Computed values

RPBE gives Al2CuMg (space group Cmcm, #63) (slab: large) a RPBE-calculated chlorine adsorption energy ΔE_Cl* of -1.70 eV, an energy of adsorption of OH (GGA-RPBE) of -1.44 eV and a ΔE_Cl* − ΔE_OH* from RPBE of -0.26 eV.
r2SCAN gives Rh5IrAs3 (space group Imm2) a ΔHf of -0.45 eV/atom.
r²SCAN+U gives V4CdMg3F16 (space group Imm2, #44) a shear modulus μ of 34 GPa and a Young's modulus E of 92 GPa.
r²SCAN+rVV10 gives Si2O3Cl2 (space group C2) a volume of 19.2 Å^3/atom. Measurements on Si2O3Cl2 (R-3) find a volume of 20.34 Å³/atom (291 K, diffraction).
PBEsol gives Cu3S2 (space group R-3m, #166) a volume of 18.4 Å^3/atom.
r2SCAN predicts that MoTa8N9 (space group R3m, #160) has a ΔHf of -1.24 eV/atom.
r2SCAN predicts that In14Cd9GeS32 (space group C2/m, #12) has a bulk modulus B0 of 73 GPa.
r2SCAN gives RbW2O6 (space group Fd-3m) a volume of 15.2 Å^3/atom.
HSE06 gives Nb3NiF18 (space group R-3, #148) a calculated bandgap energy of 3.30 eV.
r2SCAN predicts that Be2CuP2N5 (space group C222_1, #20) has a shear modulus μ of 147 GPa and a Young's modulus E of 364 GPa.
r²SCAN+rVV10 predicts that Nb5InTe3 (space group Cm, #8) has a calculated density of 8.29 g/cm3, a decomposition energy (negative if stable) of 61 meV atom⁻¹, a cohesive energy per atom of 5.17 eV/atom and a density of states at the Fermi level of 0.43 per eV per atom.
r²SCAN+rVV10 gives an Al4In4NiMgF30(1-10) slab (space group P-1, #2) (remark: a learned potential puts a cut that couldn't be used 0.12 J/m² lower) a semi-local DFT ionization potential (IP) of 10.56 eV and an electron affinity χ from a semilocal functional of 8.78 eV.
r2SCAN predicts that TaZrMgLiN4 (space group C2, #5) has a shear modulus μ of 112 GPa and a Young's modulus E of 275 GPa.
r2SCAN gives ZrAcO2N (space group Pnma, #62) an ε_inf of 6.15, a frequency of the softest optical mode at the Brillouin-zone center of 57 cm⁻¹ and a highest Γ-point phonon frequency including LO–TO splitting of 764 cm⁻¹.
r2SCAN predicts that AlInSe3 (space group Cc, #9) has a calculated density of 4.63 g/cm3, a decomposition energy (negative if stable) of -13 meV atom⁻¹ and a cohesive energy per atom of 3.58 eV/atom.
r²SCAN+rVV10 predicts that a Cu2Bi2Pb2O4TeSe(001) slab (space group Pmma, #51) has an IP of 2.67 eV.
LDA predicts that a NiCo2W2TaB3(011) slab (space group P2_1/c, #14) (spin polarization neglected) has a surface energy of 3.96 J m-2.
r²SCAN+rVV10 gives In2MgTe4 (space group P-42c, #112) a calculated bandgap energy of 1.26 eV.
r2SCAN predicts that Ca2SrSiO5 (space group P-4c2, #116) has a net spin moment of 0.00 μB/atom.
r2SCAN gives ReBa2TlO6 (space group P2_1/c, #14) a bulk modulus B0 of 64 GPa.
r2SCAN predicts that a Sn2Bi2S5(201) slab (space group Pnma, #62) (remark: may be polar) has a surface energy of 0.21 J m-2.
band alignment in G0W0 (on r²SCAN's bands) gives a TaScO4(11-1) slab (space group P2_1/c, #14) a G₀W₀ ionisation potential (IP) of 8.72 eV and a G0W0 electron affinity of the most stable surface of 4.15 eV.
HSE06 gives Si2BP (space group I-42d, #122) a calculated bandgap energy of 0.95 eV.
r²SCAN+U+rVV10 predicts that Mn2FeNbO6 (space group R3) has a shear modulus μ of 69 GPa and a Young's modulus E of 183 GPa.
r2SCAN predicts that Ir3CoW2 (space group P2_1/m, #11) has a bulk modulus B0 of 330 GPa.
r²SCAN+rVV10 gives Zr2Rb3I7 (space group P2/m, #10) a bulk modulus B0 of 18 GPa.
HSE06 predicts that Ca9Lu2O12 (space group C2/m) has a ΔHf of -3.11 eV/atom.
the study of a defect in HSE06 (with r²SCAN's lattice and size correction) predicts that interstitial H in Ba3Ge2Te6 (space group R-3c) has a HSE06 donor ionization energy of 0.86 eV, a HSE06 defect acceptor level above the VBM of 1.10 eV, a distance of the deepest charge transition level from the closer band edge, calculated with HSE06 of 0.86 eV and a HSE06 formation energy of H_i⁺ at the VBM (H2 gas reference) of 0.68 eV.
r2SCAN gives Zn2(NH2)F3 (space group Amm2) a calculated density of 3.91 g/cm3, a decomposition energy (negative if stable) of 30 meV atom⁻¹ and a cohesive energy per atom of 3.48 eV/atom.
B3LYP predicts that V2ScSr2TlO10 (space group P-1, #2) has a volume of 14.9 Å^3/atom.
r2SCAN predicts that Tc3Ge5 (space group Pnna) has a shear modulus μ of 104 GPa and a Young's modulus E of 263 GPa.
r2SCAN gives Zr2RhTe6 (space group R-3m, #166) a net spin moment of 0.00 μB/atom.